First-principles data

crystal  symmetry  case  functional  remark  result  experiment
cadmium metaborate  I4/m  -1.2% uniaxial strain parallel to [001]  GW (G₀W₀@r²SCAN)  -  computed electronic band gap 4.9 eV  -
OsNi6Cu  P4/mmm  -  r2SCAN  -  D_calc 11.45 g cm⁻³; mean nearest-neighbor separation 2.489 Å; a 3.545 Å; unit cell dimension c 6.992 Å; mean distance between the osmium site and the 12 closest atoms 2.496 Å  -
GaInZnCu4Mn  P4/mmm  -  PBEsol+SOC  -  density of states within about 0.2 eV of the Fermi energy 0.365 states/eV per atom; maximum local spin moment 3.280 μ_B; maximum on-site orbital magnetic moment (absolute value) 0.004 μ_B  -
CrSr2SbO6  C2/m  120-degree spiral spin configuration  AM05+U  -  maximum local spin moment 2.888 μ_B; ΔE relative to the FM-initialised state 4.487 meV per Cr atom  CrSr2SbO6 (P-1): ordered moment = 2.368 μB (for Cr, 2 K, neutron powder diffraction)
germanium tetrahydride  I-43m  -  HLE17  -  computed Eg^dir 7.899 eV  -
GeMg3O4  R-3m  -  PBEsol  -  directionally averaged hole effective mass (harmonic mean) 4.038 m0  -
intermetallic Mo5W4Al  P4/mmm  -  PBEsol  -  K0 264 GPa  -
MgIn2Se2Te2  C2  -1.2% biaxial strain in the (001) plane  r2SCAN  -  volume 32 Å3/atom  -
krypton  P6_3/mmc  -  LDA  -  electron effective mass 0.39 m0  Kr (solid, Fm-3m): electron mass = 0.5 m_e (from Wannier series of methyl iodide impurity, impurity absorption spectra)
intermetallic LaMn2Sn2  I4/mmm  -  HISS  -  computed electronic band gap 0.0 eV  -
Na5PO4Te  P4/nmm  -  r²SCAN+D4  -  volume 19 Å3/atom  -
Ca2NiO4 (calcium nickel oxide)  I4/mmm  ferromagnetic (001) sheets with alternating magnetization  r2SCAN  -  total magnetic moment per atom 0.0 Bohr magnetons per atom  -
rock salt cesium fluoride  Fm-3m  -  LDA  -  directionally averaged hole effective mass (harmonic mean) 1.536 m0  -
Ta2Se  P4/nmm  -1% biaxial strain in the (001) plane  BEEF-vdW  -  volume 20 Å3/atom  unstrained Ta2Se (P4/nmm): volume = 18.67 Å³/atom (diffraction)
Lu2GeTe  I-42d  -  HSE06  -  computed Eg^dir 0.920 eV  -
Pt2AgIn4  R-3m  on the lattice of Ni2AgIn4  PBEsol  -  K0 156 GPa  -
intermetallic Ta5Rh4Co  P4/mmm  -  PBEsol  -  volume 15 Å3/atom  -
HfSn2S6  -  sheet, +2.4% biaxial strain in its plane  HSE06@PBE  -  conduction band minimum below the vacuum level 5.4 eV  -
CdCu3O4  Pm-3n  -  PBEsol  -  density of states within about 0.4 eV of the Fermi energy 0.411 states/eV per atom  -
ordered In0.25Ga0.5Al0.25Sb  Aem2  -  PBEsol  doubtful: the gap is so narrow that the bands may be inverted  directionally averaged hole effective mass (harmonic mean) 0.044 m0  -
V4SnCGe4  I-4m2  -  PBEsol  -  volume 20 Å3/atom  -
Mo2NbSnS8  Amm2  -2.4% uniaxial strain along [001]  HSE12  -  density of states within about 0.4 eV of the Fermi energy 0.200 states/eV per atom  -
GeBiSbTe4  -  isolated sheet, biaxial in-plane strain ε = +2.4%  HLE17  doubtful  conduction band minimum below the vacuum level 6.3 eV  -
ordered Hf2CTe0.5Se0.5  P-6m2  -  SevenNet-l3i5 (machine-learned potential)  -  K0 161 GPa  -
Zn3Mg2Se2O3  P1  -  CAM-B3LYP  -  computed Eg^dir 4.969 eV  -
BAl2P2As  P3m1  -  r²SCAN+SOC  doubtful: it includes the strain energy of another functional's geometry  formation energy per atom -0.4 eV/atom  -
intermetallic TaMoNiAl  F-43m  -  SevenNet-0 (machine-learned potential)  -  longitudinal sound velocity vl (polycrystalline) 4.892 km s⁻¹; isotropic aggregate VS 1.778 km s⁻¹; elastic Debye temperature θD 244.3 K  -
PtIr3Rh4Mn4Si4  P-43m  -  MACE-MPA-0 (machine-learned potential)  -  K0 221 GPa  -
SbB2NAs2  Imm2  -  r2SCAN  -  volume 15 Å3/atom  -
Ga2Al4Sb3As3  P3m1  -  LDA  -  volume 25 Å3/atom  -
carbon disulphide  P4_2/mnm  under an applied pressure of 1.5 GPa  rVV10  doubtful  directionally averaged hole effective mass (harmonic mean) 0.778 m0  -
ordered In0.25Al0.75P  Amm2  -  HSE06  -  electron effective mass 0.32 m0  -